* MgPb3SnS5 (magnesium lead tin sulfide) [No. 160], uniaxial strain ε = -2.4% along [0001]: PBE0-1/3 cell volume per atom 24.0 Å³/atom
* KAuSe2 (potassium gold selenide) [No. 127], under biaxial strain of -2% in the (100) plane: LDA cell volume per atom 24.8 Å³/atom [measured: unstrained KAuSe2 (P4/mbm): volume = 27.16 Å³/atom (diffraction)]
* intermetallic BaLiMg2 [No. 123]: HSE06 cell volume per atom 34.0 Å³/atom
* Ga2 Li2 S1 Se3 [No. 5]: HISS+SOC cell volume per atom 22.2 Å³/atom
* intermetallic Ba4Tl3InBi4 [No. 8]: PET-OMat-S (machine-learned potential) cell volume per atom 41.7 Å³/atom
* As1 B1 Ga1 Sb1 [No. 25], P = 3 GPa: PBEsol cell volume per atom 19.5 Å³/atom
* orthorhombic AgCNS [Pnnm], -1% biaxial strain in the (001) plane: LDA cell volume per atom 18.2 Å³/atom [measured: unstrained AgCNS (Pnnm): volume = 20.16 Å³/atom (diffraction)]
* K2Mg3SiP4 [C222]: r2SCAN cell volume per atom 24.2 Å³/atom
* MgB [R-3m]: PBEsol cell volume per atom 12.5 Å³/atom
* intermetallic OsAl2 [No. 139]: PBEsol cell volume per atom 13.8 Å³/atom
* Rb2KPdF6 [I4/m]: PET-MAD-S 1.6 (machine-learned potential) cell volume per atom 17.9 Å³/atom
* intermetallic TaAl [No. 198]: PET-OMat-S (machine-learned potential) cell volume per atom 17.3 Å³/atom